Simulation summary

Fe2Co3Ni2 [I4mm], +2.4% uniaxial strain along [110] / PBE / average volume per atom: 11.2 A^3/atom
B1 Ga5 P6 [Cm, #8] / PBEsol / ε_s: 12.7
Ag2 As1 Mn2 Sb1 [P4mm, #99] / PET-OMat-S (machine-learned potential) / formation energy per atom: 0.14 eV atom⁻¹
Se7 Te1 W4 [P3m1, #156], -4.5% biaxial strain in the (0001) plane / PBE+D3(BJ) / a-axis lattice constant: 3.158 Å / unit cell dimension c: 26.30 Å / density: 10.35 g/cm^3 / average nearest-neighbor distance: 2.530 Å / minimum distance from Se to its nearest neighbors: 2.509 Å / longest Se–neighbour distance in the first coordination sphere: 2.517 Å
B2 Nb2 Ta1 [P4/mbm, #127] / PET-OMAD-S (machine-learned potential) / average volume per atom: 12.5 A^3/atom
Ba2 Ca1 O6 Te1 [Fm3̄m, #225] / PBEsol (remark: doubtful) / ε_s: 18.5
Sr2PbSnO6 [Fm-3m] / r²SCAN / density: 6.938 g/cm^3 / average nearest-neighbor distance: 2.220 Å / a-axis lattice constant: 8.300 Å / mean distance d_avg of the 6 nearest atoms from the Pb site: 2.119 Å
CoFe [C2/m], +4.5% uniaxial strain along [010], other dimensions held / PBE / D(E) averaged from about 0.2 eV below to about 0.2 eV above E_F: 0.875 states/eV per atom / spin polarisation of the electronic states near the Fermi level: -66.96 % / maximum spin magnetic moment on a single atom: 2.648 Bohr magnetons / energy relative to the unstrained structure: 21.17 meV/atom / uniaxial stress (tension positive): 12.95 GPa; vs measured: unstrained Fe0.5Co0.5 (B2, Pm-3m): ordered moment = 3 μB (for Fe, ordered alloy, approximate value, polarised neutron diffraction)
beta-Sn₃N₄ / GLLB-SC / m_e*: 0.13 mₑ
Al1 Sb1 / AM05 / average volume per atom: 29.7 A^3/atom; vs measured: volume = 28.86 Å³/atom (diffraction)
W / PBE / D(E) averaged from about 0.2 eV below to about 0.2 eV above E_F: 0.447 states/eV per atom / Fermi velocity averaged over the Fermi surface: 8.236 10⁵ m/s / polarization-averaged intraband plasma energy: 7.746 eV / mean ρ_0 × λ over crystal directions: 8.003 10⁻¹⁶ Ω m²; vs measured: plasma energy = 6.41 eV (Drude fit by eye to infrared optical constants); W (Im-3m): product of resistivity and mean free path = 10.1 10⁻¹⁶ Ω m² (film, by Fuchs' model, Fuchs-Sondheimer fit of resistivity against thickness)
Cu1 Ni1 Zr1 [P6̄2m, #189], +1.5% uniaxial strain along [1-100] / PBEsol / average volume per atom: 14.5 A^3/atom
Mo3 N4 Nb1 [P3̄m1, #164] / PET-OMAD-S (machine-learned potential) / wavenumber of the lowest-lying optical phonon at the Brillouin zone centre (negative if imaginary): 130.0 cm^-1
B4AlNP4 [R3m] / PBEsol / wavenumber of the lowest-lying optical phonon at the Brillouin zone centre (negative if imaginary): 122.7 cm^-1 / average high-frequency dielectric constant: 8.570 / zero-frequency electronic refractive index (directional average): 2.927
RuAl2 [I4/mmm], at 10 GPa / TPSS (remark: without LO-TO splitting) / maximum zone-center phonon frequency (no LO-TO splitting): 476 cm^-1
Co6 Cu1 Zn16 Zr6 [Fm3̄m, #225] / PBE / a-axis lattice constant: 12.02 Å
Ge1 Si1 [Pmma, #51] / LDA (remark: without LO-TO splitting) / maximum zone-center phonon frequency (no LO-TO splitting): 486 cm^-1; vs measured: Si0.5Ge0.5 (diamond-type random alloy, Fd-3m): highest zone-centre phonon = 490 cm⁻¹ (film, 300 K, Raman scattering)
Hf1 N3 V2 [I4/mmm, #139], on the lattice of HfTi2N3 / WC / D(E) averaged from about 0.2 eV below to about 0.2 eV above E_F: 0.642 states/eV per atom
InGa2Al2P5 [Imm2], -3.6% biaxial strain in the (010) plane, other dimensions held / PBE / calculated E_gap: 1.02 eV
diamond (C) / SevenNet-0 (machine-learned potential) / empirical Vickers hardness estimate: 41.42 GPa / polycrystalline longitudinal elastic wave velocity v_l: 14.71 km/s / polycrystalline transverse sound velocity: 8.849 km/s / elastic Debye temperature θ_D: 1632 K; vs measured: Knoop hardness = 103 GPa (diamond), longitudinal speed of sound = 17.5 km/s (diamond), transverse speed of sound = 12.8 km/s (diamond), Debye temperature = 2230 K (diamond, limit as T approaches 0 K)
Fe2 Mn1 Ni9 [Cmmm, #65] / PBE / a-axis lattice constant: 5.028 Å / lattice constant b: 15.07 Å / unit cell dimension c: 3.552 Å / density: 8.574 g/cm^3 / average nearest-neighbor distance: 2.495 Å / minimum distance from Fe to its nearest neighbors: 2.493 Å
rock-salt CaSe / LDA (remark: without LO-TO splitting) / maximum zone-center phonon frequency (no LO-TO splitting): 191 cm^-1; vs measured: highest zone-centre phonon = 168 cm⁻¹ (single crystal, infrared reflection)
Al8 Ca1 Zr1 [C2/m, #12], on the lattice of BaZrAl8 / r²SCAN / calculated E_gap: 0.00 eV
Hf1 O4 Ti1 [P4̄m2, #115] / revPBE / calculated smallest valence-to-conduction band gap at the same k-point: 2.444 eV
Cd1 Pb1 Se2 [P3m1, #156] / PBE / wavenumber of the lowest-lying optical phonon at the Brillouin zone centre (negative if imaginary): 18.72 cm^-1
Co2AgCu [P-6m2] / PBEsol / polycrystalline longitudinal elastic wave velocity v_l: 5.158 km/s / polycrystalline transverse sound velocity: 2.591 km/s / elastic Debye temperature θ_D: 373.9 K
In2 P1 Sb1 [P3m1, #156], on the lattice of In2AsSb / r²SCAN / average nearest-neighbor distance: 2.682 Å / mean distance d_avg of the 4 nearest atoms from the P site: 2.672 Å
layered hexagonal ScN / LDA / calculated E_gap: 0.34 eV; vs measured: ScN (Fm-3m): band gap = 0.9 eV
As3 Ga4 P1 [Cm, #8] / GFN1-xTB (tight binding) / wavenumber of the lowest-lying optical phonon at the Brillouin zone centre (negative if imaginary): 51.12 cm^-1
BaSrTa2O6 [Fm-3m] / PBEsol / elastic Debye temperature θ_D: 474.8 K
Ni3 Ru1 [R3̄m, #166] / PET-OMat-S (machine-learned potential) / G_H: 101.6 GPa / VRH-averaged elastic modulus E: 263.7 GPa / stiffness matrix element C11: 381.4 GPa / stiffness matrix element C12: 159.5 GPa / stiffness matrix element C13: 125.2 GPa / stiffness matrix element C33: 378.8 GPa
As1 In2 Sb1 [P3m1, #156] / WC / average volume per atom: 31.2 A^3/atom